DFT results

ZrPt12(112) surface in I4/mmm; DFT-r2SCAN (remark: perhaps lowered by a distortion); γ_surf 1.18 J/m^2
LiSr2TcO6 in I4/m; DFT-HSE06; computed min. direct gap 2.29 eV; computed electronic band gap Eg with SOC included 2.26 eV
Mo9O26 in P2/c; r²SCAN+U; density ρ 4.24 g cm⁻³; E_compound − E_competing phases -1 meV per atom
CsCa8Ga9Ta2Si6TeO42 in P1; r²SCANh; computed band gap 4.64 eV
Mg8Hg4Ti8O11 in R-3m; DFT-r2SCAN; computed band gap 0.00 eV
RaBaWO5 in Pnma; DFT-r2SCAN; average volume per atom 15.9 Å³ per atom
Mg2CdO3 in P-3m1; HSE06 with spin-orbit coupling where it matters, over all directions; electron band mass 0.34 m0
ilmenite silver antimonate in R-3; DFT-r2SCAN; average volume per atom 13.8 Å³ per atom; vs experiment: AgSbO3 (Fd-3m): volume 13.44 Å³/atom (298 K, diffraction)
Na3PbNb4O12(310) surface in Im-3; DFT-r2SCAN; γ_surf 1.17 J/m^2
ZrAl2 (zirconium dialuminide) in Imma; DFT-r2SCAN; average volume per atom 18.1 Å³ per atom
double perovskite Ba2ScNbO6 in Fm-3m; DFT-HSE06; computed band gap 4.23 eV
CdSnN2 in Pna21; DFT-r2SCAN; bulk modulus K 132 GPa